Compound & Symmetry & Case & Theory & Remark & Calculated direct band gap [eV] & measured \\
\hline
cadmium zinc selenide CdZnSe2 & #156 & - & HSE06@PBE & - & 1.613 & CdZnSe2 (alloy, F-43m): band gap 2.1 eV (experimental value quoted from Adachi's 2009 compilation) \\
sodium iodide NaI & #225 & - & HSE & - & 4.708 & band gap 5.9 eV (rock salt, mostly low-temperature values) \\
indium aluminum antimonide InAlSb2 & #160 & - & HSE & - & 0.865 & - \\
Mo2Se3Te & Imm2 & -0.75% biaxial strain in the (010) plane & vdW-DF2 & - & 0.894 & Mo2Se3Te (alloy, P63/mmc): optical gap 1.42 eV (1 layer, photoluminescence peak) \\
Cu2FI & #26 & - & GGA-PBEsol & - & 1.100 & - \\
Ge2SeTe & - & sheet, biaxially strained in plane by +0.5% & LDA & - & 0.734 & - \\
InSc3N4 & Pmm2 & +1% biaxial strain in the (001) plane & HSE & - & 2.452 & - \\
indium gallium aluminum arsenide InGaAlAs3 & #44 & - & HSE06@PBE & - & 0.957 & - \\
GeHf3O8 & #5 & strained +3.38% in shear between [001] and [010] & HSE & - & 6.000 & - \\
calcium magnesium antimonide CaMg2Sb2 & #164 & +1.2% [1-100] uniaxial strain & PBE0@PBE & - & 2.494 & - \\
zirconium ruthenium nitride ZrRuN2 & #166 & -1.5% [11-20] uniaxial strain & HSE06@PBE & - & 1.859 & - \\
LaLuO3 & R-3c & - & HSE06+D3(BJ)-ATM & - & 5.753 & LaLuO3 (Pnma): optical gap 5.6 eV (at an unstated temperature, on a single crystal) \\
rock-salt PbTe & - & external pressure of 0.5 GPa & HSE06@PBE & - & 0.967 & PbTe (rocksalt, Fm-3m) at ambient pressure: smallest direct gap 0.32 eV (300 K, direct) \\
rutile (TiO2) & - & - & GGA-PBE & - & 1.770 & smallest direct gap 3.2 eV (rutile) \\
CsBaBr3 & Pnma & on the lattice of CsSrBr3 & HSE06@PBE & - & 5.880 & - \\
cesium potassium palladium bromide CsKPdBr4 & #47 & strained +2.25% in shear between [100] and [010] & HSE & - & 2.571 & - \\
AgSbHf2O6 & R3 & - & HSE & - & 4.491 & - \\
zirconium hafnium oxide ZrHf3O8 & #10 & - & HSE & - & 5.533 & - \\
SnC3Si & R3m & at 8 GPa & LDA & - & 0.446 & - \\
O3-NaCoO2 & R-3m & +2% uniaxial strain along [1-100] & HSE & - & 4.230 & - \\
Si2AsP & - & sheet, biaxially strained in plane by -2% & GGA-PBEsol & - & 1.807 & - \\
Li4AgCuSb2 & R3m & - & r²SCAN & - & 0.820 & - \\
scandium aluminum oxide ScAlO3 & #161 & - & GW (G0W0 from PBE) & - & 7.472 & - \\
HfSi2N4 & #9 & - & HSE06@PBE & - & 3.348 & - \\
LiGaAsCl & #24 & external pressure of 6 GPa & GGA-PBE & - & 1.016 & - \\
In2TeSe & #160 & - & revPBE+D3(BJ) & doubtful: the gap is so narrow that the bands may be crossed or inverted & 0.144 & - \\
InGaSe2 & P-6m2 & - & GW (G0W0 from PBE) & - & 1.133 & - \\
InAl2BN4 & #8 & - & HSE06@PBE & - & 2.853 & - \\
zirconium tin selenide ZrSnSe4 & #164 & - & HSE & - & 1.686 & - \\
RbLi6BiO6 & R-3m & - & PBE0@PBE & - & 3.718 & - \\
rutile SnO2 & - & -1% (001) biaxial strain & GGA-PBEsol & doubtful & 0.967 & SnO2 (P42/mnm): band gap 3.7 eV (n-type) \\
zinc-blende AlP & #216 & +3% [001] uniaxial strain & GGA-PBEsol & - & 2.970 & unstrained AlP (F-43m): smallest direct gap 3.62 eV (experimental value from Madelung's handbook) \\